Simulation summary

Compound	Symmetry	Case	Functional	Remark	Volume [Å3/atom]	experimental value
monoclinic S₈SnWZr₂	C2/m, no. 12	-	DFT (PBE)	-	23.6	-
In2SeS	P-6m2	+1% biaxial strain in the (0001) plane	vdW-DF-C09	-	27.9	-
HYO2	Pmn21	-	WC	-	11.2	-
rhombohedral N₅Ti₂VZr₂	R-3m, no. 166	+0.8% biaxial strain parallel to (0001)	DFT (PBEsol)	-	10.2	-
ZnSiN2	P21/c	at 5 GPa	DFT-LDA	-	10.3	-
cubic perovskite lithium tantalate	-	-	DFT (PBE)	-	12.3	LiTaO3 (R3c): volume 10.57 Å³/atom (293 K, diffraction)
BN	P-6m2	-2.4% biaxial strain in the (0001) plane	rev-vdW-DF2	-	8.4	unstrained BN (F-43m): volume 5.91 Å³/atom (diffraction)
Ba2YGaTe5	Cmc21	-	DFT-LDA	-	33.4	volume 34.73 Å³/atom (153 K, diffraction)
trigonal Cl₆InLiTl₂	P-3m1, no. 164	uniaxially strained by +2% along [0001]	DFT (PBE)	-	29.4	-
rhombohedral calcium cyanamide	R-3m, no. 166	-	r2SCAN meta-GGA	-	14.5	volume 14.54 Å³/atom (diffraction)
tetragonal O₂SeZnZr	P4/mmm, no. 123	-	MACE-MPA-0 (machine-learned potential)	-	18.7	-
rhombohedral As₃Ga₄Sb	R3m, no. 160	-1.6% biaxial strain parallel to (0001)	PET-OMAD-S (machine-learned potential)	-	23.5	-
trigonal Ge₃Si₈Sn	P3m1, no. 156	+1.2% biaxial strain parallel to (0001)	MACE-MPA-0 (machine-learned potential)	-	22.7	-
orthorhombic stannous oxide	Pmn2₁, no. 31	uniaxially strained by -1% along [001]	PBEsol+D3(BJ)	doubtful: it relaxed to a cell whose proportions differ from the given one's by over 8%	16.2	unstrained SnO (P4/nmm): volume 18.13 Å³/atom (296 K, diffraction)
cubic AlCoNi	F-43m, no. 216	-2.25% biaxial strain parallel to (001)	PET-OMat-S (machine-learned potential)	-	13.4	-
orthorhombic CuO₆Ti₂Y	Pmn2₁, no. 31	-	PW91	-	11.4	-
orthorhombic HfO₈Ti₃	Pmmm, no. 47	-	PET-OMAD-S (machine-learned potential)	-	9.5	-
trigonal Ga₄N₃Sb	P3m1, no. 156	-	r2SCAN meta-GGA	-	15.5	-
Se	P3121	-2% biaxial strain in the (0001) plane	DFT-LDA	-	22.2	unstrained Se (P3121): volume 26.10 Å³/atom (diffraction)
rhombohedral HfLi₈O₆	R-3, no. 148	+2% biaxial strain parallel to (0001)	PET-OMat-S (machine-learned potential)	-	9.2	-
AuInSn2	P-3m1	-	WC	-	26.1	-
zinc-blende gallium(III) arsenide	-	-	GFN1-xTB (tight binding)	-	24.1	volume 22.59 Å³/atom (diffraction)
tetragonal HfO₆Sr₂Ti	P4/mmm, no. 123	at 5 GPa	DFT (PBE)	-	12.9	-
tetragonal HgTe₂Zn	P4/mmm, no. 123	-	DFT (PBE)	-	26.7	-